Calculated properties

Compound	Symmetry	System	Theory	Remark	Result	observed
BaZn$_{2}$Al$_{2}$	P4/mmm	-	hybrid DFT (HSE06)	-	density of states within about 0.2 eV of the Fermi level 0.314 states/eV per atom; shear modulus (Hill average) 38.64 GPa; Young's modulus (Hill average) 92.50 GPa; elastic constant C11 106.7 GPa; elastic constant C12 9.86 GPa; elastic constant C13 34.11 GPa	-
barium orthogermanate	Fddd	-	DFT (PBEsol)	-	elastic Debye temperature 229.1 K	-
Zr4GeSi	I422	-1.5% biaxial strain in the (100) plane	hybrid DFT (HSE06)	-	lowest optical phonon at the zone centre (negative if imaginary) 140.8 cm⁻¹	-
TaMnIrNi	Pmmm	-	optB86b-vdW	-	density of states within about 0.2 eV of the Fermi level 0.821 states/eV per atom; mean Fermi velocity 3.213 10⁵ m/s; spin polarisation near the Fermi level -17.25 %; largest spin moment on one atom 2.474 μB	-
ZrSnPtS$_{6}$	P3m1	-	HSE06+D3(BJ)	-	lowest optical phonon at the zone centre (negative if imaginary) 31.19 cm⁻¹	-
PbBiO$_{2}$F	P2$_{1}$/m	-1.5% strain applied along the [001] axis	DFT (PBEsol)	-	energy relative to the unstrained cell 0.530 meV/atom; uniaxial stress, positive in tension -0.627 GPa	-
YbAgRuSi2	F222	-	DFT-LDA	-	density of states within about 0.4 eV of the Fermi level 1.980 states/eV per atom	-
C40 niobium disilicide	-	-	DFT (r2SCAN)	-	lowest optical phonon at the zone centre (negative if imaginary) 147.6 cm⁻¹	-
Ba$_{2}$SrAl$_{2}$As$_{4}$	C2/m	-	DFT (PBEsol)	-	lowest optical phonon at the zone centre (negative if imaginary) 55.57 cm⁻¹	-
GaAl$_{2}$N$_{3}$	P3m1	+1% (0001) biaxial strain	DD-r2SCANH	-	calculated smallest direct gap 4.929 eV	GaAl2N3 (alloy, P63mc): band gap = 4.87 eV (film, optical transmittance and reflectance)
PbCd$_{5}$Se$_{6}$	C2/m	-	DFT-LDA	-	volume 23 Å³/atom	-
MgScRu	P-62m	-	DFT (PBEsol)	doubtful	density of states within about 0.2 eV of the Fermi level 0.526 states/eV per atom	-